Computed values

Compound & Symmetry & Theory & Volume after relaxation with a machine-learning interatomic potential instead of DFT [Å3/atom] & Energy of formation ΔE$_{f}$ from a machine-learned interatomic potential at the geometry optimized with that potential rather than DFT [eV/atom] & ΔE$_{MLIP}$ vs. competing phases (MLIP-relaxed, not DFT-relaxed) [meV/atom] & experiment \\
\hline
HfCo3 & R-3m & a learned potential, on a structure that the potential relaxed and DFT didn't & 12.90 & -0.191 & 88 & - \\
triclinic Ti$_{4}$V$_{3}$SbO$_{18}$ & P1 & a learned potential, on a structure that the potential relaxed and DFT didn't & 10.43 & -2.627 & 24 & - \\
hexagonal Sc$_{2}$NiOs$_{3}$ & P6$_{3}$/mmc & a learned potential, on a structure that the potential relaxed and DFT didn't & 15.76 & -0.393 & 21 & - \\
monoclinic Hg$_{2}$In$_{4}$O$_{2}$S$_{5}$Cl$_{2}$ & Pm & a learned potential, on a structure that the potential relaxed and DFT didn't & 22.71 & -0.973 & 35 & - \\
tetragonal CsNiPb$_{4}$ & I4/mcm & a learned potential, on a structure that the potential relaxed and DFT didn't & 32.14 & -0.083 & 45 & - \\
La2B5 & P4/mbm & a learned potential, on a structure that the potential relaxed and DFT didn't & 14.36 & -0.484 & 59 & - \\
cubic Ti$_{3}$Ni$_{2}$Ga & Fd-3m & a learned potential, on a structure that the potential relaxed and DFT didn't & 14.31 & -0.409 & 3 & - \\
monoclinic GeIrS$_{2}$ & P2$_{1}$/c & a learned potential, on a structure that the potential relaxed and DFT didn't & 17.73 & -0.470 & 69 & - \\
tetragonal Zr$_{2}$Nb$_{2}$In & P4/nmm & a learned potential, on a structure that the potential relaxed and DFT didn't & 20.43 & -0.153 & 48 & - \\
MgTiH6 & R-3m & a learned potential, on a structure that the potential relaxed and DFT didn't & 6.01 & 0.009 & 292 & - \\
KHfSb2 & P21/c & a learned potential, on a structure that the potential relaxed and DFT didn't & 32.69 & -0.459 & 151 & - \\
tetragonal K$_{2}$NbWO$_{4}$F$_{2}$ & P4/mmm & a learned potential, on a structure that the potential relaxed and DFT didn't & 13.17 & -2.424 & 261 & - \\
B5CN4 & Pmma & a learned potential, on a structure that the potential relaxed and DFT didn't & 6.00 & -1.000 & 82 & - \\
rhombohedral HfMoC$_{2}$ & R-3m & a learned potential, on a structure that the potential relaxed and DFT didn't & 11.18 & -0.548 & 94 & - \\
monoclinic AlNb$_{2}$WO$_{8}$ & Pc & a learned potential, on a structure that the potential relaxed and DFT didn't & 10.73 & -2.713 & 72 & - \\
hexagonal ZnV$_{2}$N$_{3}$ & P6$_{3}$mc & a learned potential, on a structure that the potential relaxed and DFT didn't & 9.34 & -0.628 & 179 & - \\
orthorhombic ordered W$_{0.5}$Mo$_{0.5}$N & Pmmm & a learned potential, on a structure that the potential relaxed and DFT didn't & 11.38 & -0.325 & 67 & - \\
tetragonal CsIn$_{2}$Bi$_{2}$ & I4/mmm & a learned potential, on a structure that the potential relaxed and DFT didn't & 37.15 & -0.284 & -36 & - \\
orthorhombic Li$_{3}$Rh & Pnma & a learned potential, on a structure that the potential relaxed and DFT didn't & 14.07 & -0.044 & 19 & - \\
tetragonal Hf$_{2}$Nb$_{2}$In & I4/mmm & a learned potential, on a structure that the potential relaxed and DFT didn't & 20.07 & -0.144 & -3 & - \\
rhombohedral Nb$_{3}$As$_{2}$Te$_{2}$ & R3m & a learned potential, on a structure that the potential relaxed and DFT didn't & 20.90 & -0.674 & 28 & - \\
MoCrP4 & Pmmn & a learned potential, on a structure that the potential relaxed and DFT didn't & 15.33 & -0.372 & 120 & - \\
monoclinic BeSi$_{3}$B$_{21}$P$_{3}$ & Pm & a learned potential, on a structure that the potential relaxed and DFT didn't & 9.56 & -0.163 & 89 & - \\
rhombohedral Ba$_{2}$MgB$_{3}$C$_{3}$O$_{9}$N$_{3}$ & R3 & a learned potential, on a structure that the potential relaxed and DFT didn't & 11.17 & -2.164 & 36 & - \\
cubic Pt$_{2}$Si (diplatinum silicide) & Fm-3m & a learned potential, on a structure that the potential relaxed and DFT didn't & 15.09 & -0.653 & -67 & Pt2Si (I4/mmm): volume 15.49 Å³/atom (diffraction), formation enthalpy -190 kJ/mol (298.15 K, calorimetry) \\
La2AsN3 & Cm & a learned potential, on a structure that the potential relaxed and DFT didn't & 16.55 & -0.847 & 170 & - \\
Pd5Ge2Sb & I4/mcm & a learned potential, on a structure that the potential relaxed and DFT didn't & 15.48 & -0.481 & 106 & - \\
orthorhombic ordered IrSn$_{0.5}$Ge$_{0.5}$ & Pmn2$_{1}$ & a learned potential, on a structure that the potential relaxed and DFT didn't & 16.97 & -0.251 & 78 & - \\
hexagonal MgV$_{2}$N$_{3}$ & P6$_{3}$/mmc & a learned potential, on a structure that the potential relaxed and DFT didn't & 8.82 & -1.045 & 41 & - \\
Sr2AuSi3 & C2221 & a learned potential, on a structure that the potential relaxed and DFT didn't & 22.52 & -0.540 & 79 & - \\
orthorhombic SrHo$_{2}$PdO$_{5}$ & Pnma & a learned potential, on a structure that the potential relaxed and DFT didn't & 13.77 & -2.986 & 57 & - \\
TlMn3O6 & Ia-3 & a learned potential, on a structure that the potential relaxed and DFT didn't & 11.51 & -1.673 & 74 & - \\